- ordered MnP₀.₂₅As₀.₇₅ [No. 6]: HSE06 net magnetic moment μ 1.41 μB per atom
- VNbTaO₆ [No. 102], FM spin arrangement: r²SCAN net magnetic moment μ 0.33 μB per atom
- RbFeI₃ [No. 194], ↑↓↑↓ spin order: HSE06 net magnetic moment μ 0.00 μB per atom
- V₃Se₄Te₂ [No. 156]: optB88-vdW net magnetic moment μ 0.31 μB per atom
- TiMnTe₄ [No. 12]: MS0 net magnetic moment μ 0.55 μB per atom
- VMoF₆ [No. 123], P4/mmm atomic arrangement with 67% mixed pairs: HSE06 net magnetic moment μ 0.62 μB per atom
- SmCo2P2 [I4/mmm], +0.8% uniaxial strain along [001]: PBEsol net magnetic moment μ 1.35 μB per atom
- TaNb₂Co₈Al [No. 160], uniaxially strained by +0.5% along [0001]: PBEsol (remark: doubtful) net magnetic moment μ 0.00 μB per atom
- CoRh [No. 62], in the unit cell of CoNi: HSEsol (remark: doubtful: it relaxed to a cell whose proportions differ from the given one's by over 8%) net magnetic moment μ 1.49 μB per atom
- Hf₂VS₂Se₄ [No. 164], uniaxially strained by -1.6% along [0001]: rVV10 net magnetic moment μ 0.12 μB per atom
- UOsGa₅ [No. 123], under biaxial strain of +3% in the (100) plane, other dimensions fixed: PBEsol net magnetic moment μ 0.00 μB per atom
- CrAu5 [Cmmm], -3.6% uniaxial strain along [010], other dimensions held: PBEsol net magnetic moment μ 0.69 μB per atom
- FeAg2CuO4 [P2/m]: r²SCAN net magnetic moment μ 0.36 μB per atom
- Mn₂CoSn [No. 216], at a pressure of 20 GPa: HSE06 (remark: doubtful: the cells may be in different spin or electronic states, so their differences needn't come from the stated change) net magnetic moment μ 0.54 μB per atom [expt.: Mn2CoSn (F-43m) at ambient pressure: saturation moment per atom 0.745 μB (polycrystal, 5 K, SQUID)]
- LiVSe₂ [No. 164], at a pressure of 4 GPa: LDA+SOC net magnetic moment μ 0.40 μB per atom
- CrFe5Zn2 [I4/mmm]: rVV10 (remark: doubtful) net magnetic moment μ 0.65 μB per atom